Within MACE-MPA-0 (machine-learned potential), CaLaCu in Cmcm is found to have a formation energy of -0.11 eV/atom.
TaTiMo$_{3}$ in I4mm was studied in PBEsol, where its lowest optical phonon at the zone centre (negative if imaginary) equals 99.24 cm⁻¹, its resistivity from phonons at 300 K (in the basal plane) equals 8.007 μΩ cm, its resistivity from phonons at 300 K (along c) equals 13.24 μΩ cm, its electron-phonon coupling constant λ equals 0.397 and its electrons' mean free path at 300 K equals 8.125 nm.
Within r²SCAN, LaYTa$_{2}$O$_{8}$ in C2 (remark: without LO-TO splitting) is found to have a highest zone-center phonon frequency of 813 cm-1.
SrCaAgP in F$\bar{4}$3m was studied in GW (G0W0@r²SCAN), where its calculated smallest direct gap equals 0.499 eV.
Within PBEsol, CsMgAgTe2 in I-4m2 is found to have an elastic Debye temperature of 159.4 K.
Within SevenNet-0 (machine-learned potential), LaCuP in P6$_{3}$/mmc is found to have a formation energy of -1.03 eV/atom.
Sr$_{3}$Sc$_{2}$O$_{6}$ in I4/mmm was studied in vdW-DF3-opt1, where its lowest optical phonon at the zone centre (negative if imaginary) equals 68.92 cm⁻¹.
In the lab, EuAg2Si2 (I4/mmm) shows a volume of 19.48 Å³/atom (diffraction). EuAg$_{2}$Si$_{2}$ in I4/mmm was studied in HSE06, where its volume equals 19.8 Å³/atom.
Be$_{4}$CdZn$_{3}$Te$_{8}$ in P3m1 was studied in r²SCAN, where its hole mass (harmonic mean over directions) equals 0.451 m_e.
Within TPSS, WMo$_{5}$ in P$\bar{3}$m1 is found to have a density of states within about 0.2 eV of the Fermi level of 0.590 states/eV per atom.
MgHgZn$_{2}$S$_{4}$ in R3m (biaxial ε$_{∥}$ = +1.2%, (0001) plane) was studied in DD-RSH-CAM, where its calculated smallest direct gap equals 2.464 eV.
GaAlAsSb in Pmm2 (biaxial ε$_{∥}$ = -2.4%, (001) plane) was studied in SG4, where its energy relative to the unstrained cell equals 9.222 meV/atom and its mean in-plane stress, positive in tension equals -2.428 GPa.
Within HSE06, tungsten triselenide (WSe$_{3}$) in Im$\bar{3}$ (-3% (001) biaxial strain, out-of-plane dimension fixed) is found to have a calculated band gap of 0.00 eV.
Measurements on VCo3 (P6/mmm) find a volume of 11.21 Å³/atom (diffraction). Within r²SCAN+rVV10, L12 VCo$_{3}$ is found to have a volume of 10.4 Å³/atom.
Nb$_{4}$Ta$_{3}$Mo$_{2}$ in P$\bar{3}$m1 was studied in HSE06, where its lowest optical phonon at the zone centre (negative if imaginary) equals 74.45 cm⁻¹.
ordered Rb0.5Na0.5CaP in P4mm was studied in PBEsol, where its formation energy equals -0.74 eV/atom.
MgLaPd2Ge2 in P-3m1 was studied in PBEsol, where its bulk modulus equals 102 GPa.
MgZrIrCo in F$\bar{4}$3m (biaxial ε$_{∥}$ = +1.5%, (110) plane) was studied in HSE06 (remark: without LO-TO splitting), where its highest zone-center phonon frequency equals 319 cm-1.
In$_{3}$GaSbAs$_{3}$ in Amm2 was studied in PET-OMat-S (machine-learned potential) (remark: without LO-TO splitting), where its highest zone-center phonon frequency equals 218 cm-1.
Within r²SCAN+rVV10, GeSb$_{4}$Se$_{7}$ in P$\bar{3}$m1 is found to have a lattice constant a of 4.017 Å, a lattice constant c of 22.53 Å, a density of 5.869 g/cm³, a mean distance to the nearest neighbour of 2.810 Å, a shortest distance from Sb to its first shell of neighbours of 2.785 Å and a longest distance from Sb to its first shell of neighbours of 2.998 Å.
Within PBEsol, K$_{4}$Ca$_{2}$Cd$_{2}$Bi$_{3}$Sb in Fmm2 is found to have a mean electron effective mass of 0.06 m_e.
Within HSEsol, Pt$_{5}$Ga in P$\bar{1}$ is found to have a calculated band gap of 0.00 eV.
Within HSE06, LaScPd$_{2}$Ga$_{2}$ in P$\bar{3}$m1 (remark: doubtful: it includes the strain energy of another functional's geometry) is found to have a formation energy of -0.99 eV/atom.
Within LDA, W$_{2}$Mo$_{2}$Si$_{7}$Ge in I4mm is found to have a density of states within about 0.4 eV of the Fermi level of 0.144 states/eV per atom.